DFT results

- IrCu2Ti (F-43m): SevenNet-0 (machine-learned potential) enthalpy of formation -0.4 eV/atom
- ScTaH2 (Pmmm): LDA calculated electronic band gap 0.0 eV
- Li8PbO6 (R-3): WC (remark: doubtful) directional harmonic mean hole mass ⟨1/mh*⟩⁻¹ 1.567 m_0
- W4Ag (I4/m): PET-OMAD-S (machine-learned potential) bulk modulus B0 255 GPa
- A15 Mo3Si (Pm-3n): PBEsol density 9.153 g cm⁻³, mean nearest-neighbour (NN) spacing 2.501 angstrom, lattice parameter a 4.858 angstrom, average distance from the Mo site to its 14 nearest neighbors 2.823 angstrom; vs expt.: density 8.97 g/cm³ (A15, from lattice constants, X-ray), a = 4.893 Å (polycrystal)
- monoclinic Nb6C5 (C2/m): WC average DOS within approximately ±0.4 eV of the Fermi level 0.353 states/eV per atom
- LiBSiO4 (I-4): SevenNet-l3i5 (machine-learned potential) volume per atom 10 Å^3/atom; vs expt.: volume 9.29 Å³/atom (diffraction)
- ordered PbS0.5Se0.5 (P4/mmm): HSE03 (remark: doubtful: it includes the strain energy of another functional's geometry) configurational energy (R-3m ordering taken as zero) 8.621 meV per atom
- Ag2TaAsO6 (R-3): PBE lowest ω_opt(Γ) (< 0 if imaginary) 81.56 cm⁻¹
- Cr2Se3 (R-3): LDA net spin moment 0.0 μ_B/atom
- cubic perovskite CaHfO3 (Pm-3m): r2SCAN (remark: doubtful) directional harmonic mean hole mass ⟨1/mh*⟩⁻¹ 1.261 m_0
- LuAlO3 (R3c), -0.8% (0001) biaxial strain: PBEsol directional harmonic mean hole mass ⟨1/mh*⟩⁻¹ 1.707 m_0, elastic strain energy 2.123 meV per atom, average in-plane stress (σxx + σyy)/2 (tensile > 0) -3.935 GPa
- LuNbO4 (P-4m2), at p = 16 GPa: WC calculated smallest valence-to-conduction band gap at the same k-point 1.933 eV
- Li9P2N (R-3m), -1.5% (10-10) biaxial strain: GLLB-SC directional harmonic mean hole mass ⟨1/mh*⟩⁻¹ 1.099 m_0
- Mn2PBr (R-3m): r2SCAN (remark: not the ground state) calculated electronic band gap 0.0 eV
- V2Te3S, sheet: LDA (remark: doubtful) E_vac − EF 5.0 eV